{"compound": "ordered Sc₀.₅In₀.₅N", "space_group": "P4̄m2", "system": "+1% (001) biaxial strain", "method": "mBJ", "theoretical smallest valence-to-conduction band gap at the same k-point [eV]": 2.967}
{"compound": "Ga₂AlP₂Sb", "space_group": "I4̄m2", "method": "HSE06@PBE", "theoretical smallest valence-to-conduction band gap at the same k-point [eV]": 1.202}
{"compound": "Sc2BAlN4", "space_group": "R3m", "method": "PW91", "remark": "doubtful: the gap is so narrow that the bands may be crossed or inverted", "theoretical smallest valence-to-conduction band gap at the same k-point [eV]": 1.062}
{"compound": "sphalerite zinc telluride", "system": "P = 1.5 GPa", "method": "GGA-PBE", "theoretical smallest valence-to-conduction band gap at the same k-point [eV]": 1.520, "experiment": "ZnTe (F-43m) at ambient pressure: band gap = 2.39 eV (2 K)"}
{"compound": "zincblende boron phosphide", "space_group": "F4̄3m", "system": "ε_[001] = +2.4%, uniaxial", "method": "r²SCAN", "theoretical smallest valence-to-conduction band gap at the same k-point [eV]": 3.473, "experiment": "BP (F-43m): smallest direct gap = 4.25 eV (film, photo- and electroreflectance)"}
{"compound": "CaZn₃O₄", "space_group": "P4̄3m", "method": "HSE06@PBE", "theoretical smallest valence-to-conduction band gap at the same k-point [eV]": 3.177}
{"compound": "AlB₂N₃", "space_group": "I4̄m2", "system": "+0.5% (100) biaxial strain", "method": "HSE06@PBE", "theoretical smallest valence-to-conduction band gap at the same k-point [eV]": 4.974}
{"compound": "layered LiRhO₂", "space_group": "R3̄m", "system": "under uniaxial strain of +1.6% in the [112̄0] direction, other dimensions fixed", "method": "r²SCAN", "theoretical smallest valence-to-conduction band gap at the same k-point [eV]": 1.900}
{"compound": "ordered In₀.₅Al₀.₅P₀.₅As₀.₅", "space_group": "P3m1", "system": "biaxially strained by +2.4% in the (0001) plane, cell otherwise fixed", "method": "HSE06@PBE", "theoretical smallest valence-to-conduction band gap at the same k-point [eV]": 1.682}
{"compound": "potassium nitrate-III", "system": "P = 4 GPa", "method": "GGA-PBEsol", "theoretical smallest valence-to-conduction band gap at the same k-point [eV]": 2.988}
{"compound": "ordered Mg₀.₅Zn₀.₅S₀.₅Se₀.₅", "space_group": "Pmm2", "system": "+1.6% (010) biaxial strain", "method": "GGA-PBEsol", "theoretical smallest valence-to-conduction band gap at the same k-point [eV]": 1.861}
{"compound": "GaAl₂BN₄", "space_group": "I4̄2m", "system": "+0.8% (100) biaxial strain", "method": "revTPSS", "theoretical smallest valence-to-conduction band gap at the same k-point [eV]": 2.978}